Simulation summary

Q: What does GGA-PBEsol give for a 2D sheet of SbInSeTe₂ (remark: doubtful)?
A: The ionization potential (IP) is 4.8 eV.

Task: estimate the GGA-PBEsol result for ordered Hg₀.₅Zn₀.₅Se₀.₅Te₀.₅ (P3m1, no. 156) (biaxially strained by +3% in the (112̄0) plane, cell otherwise fixed).
Answer: lowest optical-branch frequency at the BZ center (negative for an imaginary mode) 31.98 cm^-1

Q: What does HSE give for Ba₂SrWO₆ (R3̄, no. 148) (-0.5% [0001] uniaxial strain)?
A: The theoretical band gap is 4.5 eV.

Q: What does GGA-PBE give for PdPtSbPb (P3m1, no. 156)?
A: The mass per unit volume is 11.88 g/cm3, the mean nearest-neighbor separation is 2.778 Å, the unit-cell edge length a is 4.247 Å, the lattice parameter c is 5.639 Å and the average distance from the Pb site to its 6 nearest neighbors is 2.847 Å.

Q: What does GGA-PBE give for FeB-type YNi?
A: The average DOS within approximately ±0.2 eV of the Fermi level is 0.742 states/eV per atom.

Task: estimate the GGA-PBE result for Fe₂Co₂MnNi (P4/mmm, no. 123) (in the Fe₂Co₂PtNi lattice).
Answer: net magnetization 2.2 μB per atom

Q: What does GGA-PBEsol give for AlSbP2Cl2 (P2/m)?
A: The average distance from the Sb site to its 6 nearest neighbors is 2.823 Å.

Q: What does GGA-PBE give for RuSi2 (Fm-3m)?
A: The average volume per atom is 15 Å³ per atom.

Q: What does GGA-PBE give for ordered In₀.₅Ga₀.₅Sb (P3m1, no. 156) (biaxially strained by -3% in the (0001) plane, cell otherwise fixed)?
A: The elastic strain energy is 19.81 meV/atom and the direction-averaged in-plane stress σip (positive for tension) is -3.367 GPa.

Q: What does LDA give for CoFe (Cm, no. 8) (+0.8% [100] uniaxial strain)?
A: The net magnetization is 2.2 μB per atom.
In experiments on unstrained Fe0.5Co0.5 (Pm-3m), the saturation moment per atom is 2.42 μB (magnetization).

Task: estimate the GGA-PBEsol result for Fe₂ZrSi₂ (I4/mmm, no. 139).
Answer: mass per unit volume 6.409 g/cm3, mean nearest-neighbor separation 2.359 Å, unit-cell edge length a 3.808 Å, lattice parameter c 9.261 Å and average distance from the Fe site to its 4 nearest neighbors 2.213 Å

Q: What does GGA-PBE give for CsGeI3 (R3m)?
A: The average volume per atom is 45 Å³ per atom.
When it is measured, the volume is 42.79 Å³/atom (293 K, diffraction).

Task: estimate the PET-OMAD-S (machine-learned potential) result for β-SrSi₂ (I4₁/amd, no. 141) (biaxially strained by -0.75% in the (001) plane).
Answer: elastic strain energy 0.852 meV/atom and direction-averaged in-plane stress σip (positive for tension) -0.841 GPa

Q: What does GGA-PBEsol give for TiNi (P4/nmm)?
A: The average volume per atom is 13 Å³ per atom.
Experiment gives TiNi (P21/m) a volume of 13.69 Å³/atom (diffraction).

Task: estimate the PBEsol0 result for BaTiO₃ (C222₁, no. 20) (+0.5% [001] uniaxial strain).
Answer: theoretical band gap 4.4 eV
Measurements on unstrained BaTiO3 (perovskite, P4mm) find a band gap of 3.3 eV (approximate).

Task: estimate the PET-OMat-S (machine-learned potential) result for Fe₃Co₄Ni₂Ga₃ (P3̄m1, no. 164).
Answer: B0 176 GPa

Q: What does GGA-PBE give for InGaO₃ (Cm, no. 8) (-2.4% [010] uniaxial strain) (remark: doubtful: the result may have an error that comes from the set-up or the analysis)?
A: The distance from oxygen to the furthest atom in its first coordination sphere is 2.200 Å.

Task: estimate the GGA-PBEsol result for Cs₂TiCl₆ (Fm3̄m, no. 225) (under 6 GPa).
Answer: lowest optical-branch frequency at the BZ center (negative for an imaginary mode) 74.57 cm^-1

Q: What does GGA-PBEsol give for ZnCoTe₂ (Pmmm, no. 47)?
A: The max. atomic spin moment ms is 1.180 μB.

Task: estimate the PET-OMat-S (machine-learned potential) result for NbSi2C3 (I-4m2).
Answer: average volume per atom 12 Å³ per atom

Task: estimate the LDA result for CdMgV₂O₇ (C2, no. 5) (remark: doubtful).
Answer: mean nearest-neighbor separation 1.759 Å, unit-cell edge length a 6.695 Å, lattice parameter b 8.560 Å and lattice parameter c 4.879 Å

Task: estimate the GGA-PBE result for ZrTaC₂ (P4/mmm, no. 123) (biaxially strained by +1.6% in the (001) plane, cell otherwise fixed).
Answer: average DOS within approximately ±0.2 eV of the Fermi level 0.294 states/eV per atom, Fermi velocity averaged over the Fermi surface 7.404 10⁵ m/s, elastic strain energy 12.17 meV/atom and direction-averaged in-plane stress σip (positive for tension) 10.03 GPa

Q: What does r²SCAN give for ordered Sc₀.₄In₀.₂Al₀.₄N (Imm2, no. 44) (Imm2 chemical order, 68% hetero-pairs)?
A: The unit-cell edge length a is 3.076 Å, the lattice parameter b is 4.436 Å, the lattice parameter c is 15.44 Å, the mass per unit volume is 5.184 g/cm3 and the mean nearest-neighbor separation is 2.124 Å.

Q: What does GGA-PBEsol give for Al₃BN₄ (P4̄3m, no. 215) (remark: without LO-TO splitting)?
A: The ω_max(Γ) is 759 cm^-1.

Task: estimate the PBE+U result for CsVO₂F₂ (Pnma, no. 62).
Answer: theoretical band gap on the k-point mesh, which may exceed the true gap (0 if below 0.1 eV) 3.56 eV

Task: estimate the GGA-PBEsol result for Si₂CO₆ (C2, no. 5).
Answer: ΔEf -2.2 eV/atom

Task: estimate the GGA-PBEsol result for Cu₂GaAl₂ (P3m1, no. 156) (under 2 GPa).
Answer: unit-cell edge length a 4.077 Å, lattice parameter c 4.936 Å, mass per unit volume 5.862 g/cm3, mean nearest-neighbor separation 2.435 Å, shortest bond length from Al to its first coordination sphere 2.430 Å and distance from aluminum to the furthest atom in its first coordination sphere 2.928 Å

Q: What does GGA-PBEsol give for HfGeO₄ (P4̄2₁m, no. 113) (biaxially strained by +2.4% in the (001) plane, cell otherwise fixed)?
A: The lowest optical-branch frequency at the BZ center (negative for an imaginary mode) is 100.9 cm^-1, the mean high-frequency relative permittivity is 4.815, the zero-frequency electronic refractive index (directional average) is 2.194 and the refractive index difference ne − no is 0.125.

Task: estimate the LDA result for ordered BaZr₀.₅Hf₀.₅O₃ (Fm3̄m, no. 225).
Answer: theoretical band gap 3.2 eV

Task: estimate the PBE+D3(BJ) result for HfSe₂ (Pca2₁, no. 29).
Answer: mass per unit volume 8.332 g/cm3, mean nearest-neighbor separation 2.631 Å, unit-cell edge length a 6.643 Å, lattice parameter b 6.308 Å, lattice parameter c 6.400 Å and closest interatomic contact involving hafnium 2.587 Å
Measurements on HfSe2 (P-3m1) find a density of 7.46 g/cm³.

Task: estimate the PET-OMAD-S+D3(BJ) (machine-learned potential) result for ordered In₀.₁₂₅Ga₀.₈₇₅Se₀.₈₇₅S₀.₁₂₅ (P3m1, no. 156).
Answer: isotropic shear modulus μ (Hill approximation) 21.42 GPa, E_VRH 54.20 GPa, C11 92.34 GPa, C12 29.02 GPa, C13 14.38 GPa and C33 58.84 GPa

Q: What does PBEsol+U give for ordered Ba₀.₅Ca₀.₅Zr₀.₅Ti₀.₅O₃ (F4̄3m, no. 216)?
A: The average volume per atom is 13 Å³ per atom.